Computed values

CoPt (space group No. 221) / DFT (PBE) / electronic density of states near the Fermi level (within about 0.2 eV) 1.605 states/eV per atom / mean magnitude of the group velocity on the Fermi surface 2.464 10⁵ m/s / spin polarization ratio near the Fermi energy -82.48 % / maximum atom-resolved spin moment 1.893 μ_B; vs observed: CoPt (P4/mmm): ordered moment = 1.7 μB (powder, for Co, neutron diffraction)
In2Pd3Ge (space group R-3m) / DFT (PBEsol) / electronic density of states near the Fermi level (within about 0.2 eV) 0.454 states/eV per atom
VCrCN (space group No. 160), at 5 GPa / DFT (PBE) / electronic density of states near the Fermi level (within about 0.2 eV) 0.648 states/eV per atom / mean magnitude of the group velocity on the Fermi surface 2.392 10⁵ m/s / spin polarization ratio near the Fermi energy 37.27 % / maximum atom-resolved spin moment 1.899 μ_B
yttrium monobromide (YBr) (space group No. 164) / DFT-LDA / electronic density of states near the Fermi level (within about 0.2 eV) 1.380 states/eV per atom / mean magnitude of the group velocity on the Fermi surface 2.024 10⁵ m/s
Ge₂Sn (space group No. 156) / DFT (PBE) / electronic density of states near the Fermi level (within about 0.2 eV) 0.076 states/eV per atom
Ni₃Cu₃Sn₂ (space group No. 166) / DFT (PBEsol) / electronic density of states near the Fermi level (within about 0.2 eV) 0.435 states/eV per atom
CdSbSnBr (space group No. 59) / PBEsol+SOC / electronic density of states near the Fermi level (within about 0.2 eV) 0.286 states/eV per atom
HfZrTiN₃ (space group No. 156) / DFT (PBE) / electronic density of states near the Fermi level (within about 0.2 eV) 0.342 states/eV per atom
LiLaCdP2 (space group Pmmm), at 10 GPa / DFT (PBE) / electronic density of states near the Fermi level (within about 0.2 eV) 0.205 states/eV per atom
Ta2CrV2N5 (space group P3m1) / revPBE / electronic density of states near the Fermi level (within about 0.2 eV) 0.242 states/eV per atom
TaCoGe2Si2 (space group R3m) / r2SCAN meta-GGA / electronic density of states near the Fermi level (within about 0.2 eV) 0.332 states/eV per atom
HfNbSe₄, 2D sheet, +1% uniaxial strain in its plane, at right angles to a shortest lattice vector / DFT (PBEsol) / electronic density of states near the Fermi level (within about 0.2 eV) 0.429 states/eV per atom / energy relative to the unstrained structure 0.610 meV atom⁻¹ / 2D uniaxial stress σ (positive in tension) 0.676 N/m
ordered ReS₀.₅Se₁.₅ (space group No. 156) / PBE+D3(BJ) / electronic density of states near the Fermi level (within about 0.2 eV) 0.716 states/eV per atom
MoTaTe₄ (space group No. 187), +2% biaxial strain in the (0001) plane / rev-vdW-DF2 / electronic density of states near the Fermi level (within about 0.2 eV) 0.530 states/eV per atom / energy relative to the unstrained structure 8.338 meV atom⁻¹ / ⟨σ∥⟩ (tension positive) 2.624 GPa
ordered MnS₀.₅Se₀.₅ (space group No. 187), -1% uniaxial strain along [1-100] / DFT (PBEsol) (remark: doubtful) / electronic density of states near the Fermi level (within about 0.2 eV) 0.223 states/eV per atom
ZrN (space group P63/mmc), +1% uniaxial strain along [0001] / DFT-LDA / electronic density of states near the Fermi level (within about 0.2 eV) 0.276 states/eV per atom
Ca₂TiNbO₆ (space group No. 123) / DFT (PBEsol) / electronic density of states near the Fermi level (within about 0.2 eV) 0.188 states/eV per atom
CaCu₅ (space group No. 191) / DFT (PBEsol) / electronic density of states near the Fermi level (within about 0.2 eV) 0.407 states/eV per atom
ZrSnSe4 (space group P-4m2) / PBE+SOC / electronic density of states near the Fermi level (within about 0.2 eV) 0.202 states/eV per atom
Ti3CN (space group R-3), on the lattice of Zr3CN / DFT (PBEsol) / electronic density of states near the Fermi level (within about 0.2 eV) 0.846 states/eV per atom
TiReS₂Se₂ (space group No. 187) / DFT-LDA / electronic density of states near the Fermi level (within about 0.2 eV) 0.883 states/eV per atom / spin polarization ratio near the Fermi energy 5.89 % / maximum atom-resolved spin moment 0.129 μ_B
B2 RuAl (space group Pm-3m), +1.2% biaxial strain in the (001) plane / revTPSS / electronic density of states near the Fermi level (within about 0.2 eV) 0.793 states/eV per atom / mean magnitude of the group velocity on the Fermi surface 5.531 10⁵ m/s / energy relative to the unstrained structure 4.153 meV atom⁻¹ / ⟨σ∥⟩ (tension positive) 4.122 GPa
PdAu₂Ag₂Sb (space group No. 115) / DFT (PBE) / electronic density of states near the Fermi level (within about 0.2 eV) 0.408 states/eV per atom
HfZrBi₂Br₂, 2D sheet / DFT (PBE) / electronic density of states near the Fermi level (within about 0.2 eV) 0.513 states/eV per atom
dimanganese antimonide (Mn₂Sb) (space group No. 129), +2.25% shear strain between [001] and [110] / DFT (PBE) (remark: not the ground state) / electronic density of states near the Fermi level (within about 0.2 eV) 0.898 states/eV per atom / spin polarization ratio near the Fermi energy -17.50 % / maximum atom-resolved spin moment 2.894 μ_B; vs observed: unstrained Mn2Sb (P4/nmm): ordered moment = 3.87 μB (single crystal, for Mn, single-crystal neutron diffraction extrapolated to 0 K)
Cr6GaPb (space group Pm-3) / DFT (PBEsol) / electronic density of states near the Fermi level (within about 0.2 eV) 0.739 states/eV per atom
Co₂Ni (space group No. 8), +2% uniaxial strain along [001] / r2SCAN meta-GGA / electronic density of states near the Fermi level (within about 0.2 eV) 0.829 states/eV per atom / spin polarization ratio near the Fermi energy -69.47 % / maximum atom-resolved spin moment 1.904 μ_B / energy relative to the unstrained structure 3.268 meV atom⁻¹ / uniaxial tensile stress (negative in compression) 5.027 GPa
Na₄CdTl₃ (space group No. 115) / DFT (PBEsol) (remark: doubtful) / electronic density of states near the Fermi level (within about 0.2 eV) 0.248 states/eV per atom
HfTi₃C₂N₂ (space group No. 25) / r2SCAN meta-GGA / electronic density of states near the Fermi level (within about 0.2 eV) 0.259 states/eV per atom
NbMoS₄ (space group No. 187), +3% biaxial strain in the (0001) plane / GFN1-xTB (tight binding) / electronic density of states near the Fermi level (within about 0.2 eV) 0.788 states/eV per atom / energy relative to the unstrained structure 15.62 meV atom⁻¹ / ⟨σ∥⟩ (tension positive) 4.531 GPa
RhPt (space group R-3m) / r2SCAN meta-GGA / electronic density of states near the Fermi level (within about 0.2 eV) 1.621 states/eV per atom / mean magnitude of the group velocity on the Fermi surface 4.360 10⁵ m/s
Co₃PtGeSi₃ (space group No. 146) / PW91 / electronic density of states near the Fermi level (within about 0.2 eV) 0.461 states/eV per atom